DFT-LDA predicts that RuZrTi₂N₄ (space group P-6m2, no. 187) (remark: doubtful: it includes the strain energy of another functional's geometry) has an energy of formation of -1.2 eV/atom.
MS-B86bl predicts that Cu₃Pt₄ (space group R3, no. 146) (remark: doubtful: it includes the strain energy of another functional's geometry) has an energy of formation of -0.1 eV/atom.
PET-OMat-S+D3(BJ) (machine-learned potential) gives HSbTe2 (space group C2/m) an energy of formation of 0.1 eV/atom.
MACE-MPA-0 (machine-learned potential) gives PtBaTl₂O₄ (space group I-4m2, no. 119) an energy of formation of -1.2 eV/atom.
SCAN+rVV10 predicts that Y₄SnS₇ (space group P-3m1, no. 164) has an energy of formation of -2.0 eV/atom.
PET-OMat-S (machine-learned potential) predicts that TaTiCo3Cu (space group R3m) has an energy of formation of -0.2 eV/atom.
r²SCAN predicts that SrAuBi (space group P63/mmc) has an energy of formation of -0.8 eV/atom.
GGA-PBEsol gives W₄SO₇ (space group R3, no. 146) an energy of formation of -1.5 eV/atom.
When YSn2 (Cmcm) is measured, the formation enthalpy is -194.5 kJ/mol (direct isoperibol calorimetry). GGA-PBEsol predicts that YSn2 (space group Cmcm) has an energy of formation of -0.7 eV/atom.
MS2 gives Zr2MoSi2 (space group P4/mbm) (remark: doubtful: it includes the strain energy of another functional's geometry) an energy of formation of -0.8 eV/atom.
GGA-PBEsol gives RuTa₂Ge₂ (space group P4/mbm, no. 127) an energy of formation of -0.3 eV/atom.
r²SCAN predicts that BiSnCd₂Au (space group P3m1, no. 156) has an energy of formation of 0.0 eV/atom.
SG4 predicts that Zr4SnSe6Te4 (space group P3m1) (remark: doubtful: it includes the strain energy of another functional's geometry) has an energy of formation of -1.0 eV/atom.
r²SCAN predicts that CaSiCl₆ (space group R-3, no. 148) has an energy of formation of -1.7 eV/atom.
PET-OMat-S (machine-learned potential) predicts that lithium persulfide (LiS) (space group Fm-3m, no. 225) has an energy of formation of -0.5 eV/atom.
GAM gives FeAu (space group R-3m) an energy of formation of 0.2 eV/atom.
RPA@r2SCAN gives In₂TiZr₃C₂ (space group P3m1, no. 156) an energy of formation of -0.8 eV/atom.
MS-B86bl predicts that Pd3In4 (space group C2/m) (remark: doubtful: it includes the strain energy of another functional's geometry) has an energy of formation of -0.4 eV/atom.
DFT-LDA gives Zn₂Hg₂CdSe₅ (space group R3m, no. 160) an energy of formation of -0.4 eV/atom.
MACE-MPA-0 (machine-learned potential) gives Al₄CuIr₃ (space group P2/m, no. 10) an energy of formation of -0.7 eV/atom.
r²SCAN predicts that Ba2SrZr2SnO9 (space group P-3m1) has an energy of formation of -3.3 eV/atom.
AM05 predicts that Ag₃PtSc₄ (space group P4/mmm, no. 123) (remark: doubtful: it includes the strain energy of another functional's geometry) has an energy of formation of -0.5 eV/atom.
GGA-PBEsol predicts that Mn2CoInN (space group P4/mmm) has an energy of formation of -0.2 eV/atom.
OFR2 gives AlHg₂CuSe₄ (space group I-42m, no. 121) (remark: doubtful: it includes the strain energy of another functional's geometry) an energy of formation of -0.4 eV/atom.
r²SCAN gives Bi₂LaLi₂Ag (space group P-3m1, no. 164) an energy of formation of -0.7 eV/atom.
r²SCAN gives ZrPbSe₃ (space group Pm-3m, no. 221) an energy of formation of -0.9 eV/atom.
r²SCAN gives Cd₂Pb₂S₃Se (space group P4/mmm, no. 123) an energy of formation of -0.6 eV/atom.
r2SCAN+rVV10 predicts that WHf₄Se₈Te₂ (space group P3m1, no. 156) has an energy of formation of -1.1 eV/atom.
GGA-PBEsol gives PdSc₅Si₄ (space group P4/mmm, no. 123) (remark: doubtful: the cell's symmetry or starting geometry may have kept it from a lower structure) an energy of formation of -0.6 eV/atom.
PBEsol+D3(BJ) predicts that CdLi₂GeS₃Se (space group Cm, no. 8) (remark: doubtful: it includes the strain energy of another functional's geometry) has an energy of formation of -0.9 eV/atom.
SCAN+rVV10 gives Mo₂NbS₃Se₃ (space group P3m1, no. 156) (remark: doubtful: it includes the strain energy of another functional's geometry) an energy of formation of -0.9 eV/atom.
HSE06+D3(BJ) predicts that In₄SSeTe₄ (space group Cm, no. 8) (remark: doubtful: it includes the strain energy of another functional's geometry) has an energy of formation of -0.4 eV/atom.